Formula, Symmetry, Case, Method, Remark, Result, experiment
SnGe3SeSTe2, Pm, -, GLLB-SC, -, calculated E_gap 1.19 eV, -
BaSrSnTiO6, #47, "+1.5% [001] uniaxial strain, lateral dimensions fixed", rigid-ion Morse (force field), -, energy relative to the unstrained structure 2.643 meV/atom; stress along the uniaxial loading direction (positive for tension) 4.252 GPa, -
ordered Si0.5Ge0.375Sn0.125, #8, -, DFT (r2SCAN), -, calculated E_g (direct) 0.418 eV, -
InCu7O4, #10, -, PBE0, -, calculated E_gap 1.61 eV, -
AlScN2, P3m1, -, B3LYP, -, calculated E_g (direct) 3.334 eV, -
Mo3Re, #123, -, DFT (r2SCAN), -, cell volume per atom 15.5 Å³/atom, -
LaYCo10, #47, -, DFT (PBE), -, unit-cell parameter a 3.940 Å; cell parameter along the b axis 4.972 Å; unit-cell parameter c 8.671 Å, -
KNaGeAs2, #46, -, HSE06@PBE, -, calculated E_gap 1.32 eV, -
TaPt3S6Se2, #10, -1% (100) biaxial strain, GFN1-xTB (tight binding), "doubtful: the average over energy may be far from the value at the Fermi level itself, and can even change the other way", density of states N(E) averaged over approximately E_F ± 0.4 eV 0.354 states/eV per atom, -
GaS, -, sheet, RPBE, -, VBM depth below vacuum 6.03 eV, -
CaCdF4, P4/mmm, +1.6% biaxial strain in the (100) plane, DFT (PBE), doubtful, wavenumber of the lowest-lying optical phonon at the Brillouin zone centre (negative if imaginary) 40.69 cm^-1, -
ordered Ga1.5Al1.5N2P, #8, -3.6% (001) biaxial strain, DFT (PBEsol), -, longest Al–X distance (X = first-shell neighbor) 1.957 Å; lattice strain Δd/d_0 of the (001) planes 3.135 %, -
AuCuMn2Sb2, #8, uniaxial [001] strain of +1%, RPBE, -, density of states N(E) averaged over approximately E_F ± 0.4 eV 0.269 states/eV per atom; maximum spin magnetic moment on a single atom 4.391 Bohr magnetons, -
Co6PtNi, P-6m2, +2% uniaxial strain along [11-20], DFT (LDA), -, density of states N(E) averaged over approximately E_F ± 0.2 eV 0.740 states/eV per atom; spin polarisation of the electronic states near the Fermi level -51.02 %; maximum spin magnetic moment on a single atom 1.676 Bohr magnetons, -
Co3Fe, #123, in the unit cell of Pt3Fe, DFT (PBEsol), -, magnetic moment 1.20 Bohr magnetons per atom, -
TaMoSSe3, #156, -, rev-vdW-DF2, -, cell volume per atom 20.8 Å³/atom, -
YSc2AlN4, #139, uniaxial [100] strain of +2%, PET-OMat-S (machine-learned potential), -, energy relative to the unstrained structure 3.744 meV/atom; stress along the uniaxial loading direction (positive for tension) 4.915 GPa, -
SiO2, #179, "+1.5% [0001] uniaxial strain, lateral dimensions fixed", DFT (PBEsol), without LO-TO splitting, top zone-centre optical mode 1219 cm^-1, "unstrained SiO2 (rutile (stishovite), P42/mnm): highest zone-centre phonon 967 cm⁻¹ (Raman scattering)"
ordered Cs0.5Rb0.5CdF3, #225, uniaxial [111] strain of +2%, PET-OMat-S (machine-learned potential), -, energy relative to the unstrained structure 1.143 meV/atom; stress along the uniaxial loading direction (positive for tension) 0.990 GPa, -
ordered Ti0.5Zr0.5O2, #115, in the unit cell of HfZrO4, DFT (PBE), -, calculated E_gap 2.12 eV, "unstrained Ti0.5Zr0.5O2 (alloy, Pbcn): band gap 3.65 eV (diffuse reflectance at room temperature)"
GeCSi6, #8, -1.2% (100) biaxial strain, optB88-vdW, -, calculated E_gap 0.00 eV, -
half-Heusler TiPtGe, #216, "+2.4% [001] uniaxial strain, lateral dimensions fixed", PET-OMAD-S (machine-learned potential), without LO-TO splitting, top zone-centre optical mode 235 cm^-1, -
C15 ScIr2, #227, -, DFT (PBE), -, ΔE_f -0.73 eV/atom, formation enthalpy -199 kJ/mol (by direct synthesis calorimetry)
PtPdSi2, Pmn21, -1% biaxial strain in the (010) plane, DFT (r2SCAN), -, cell volume per atom 14.8 Å³/atom, -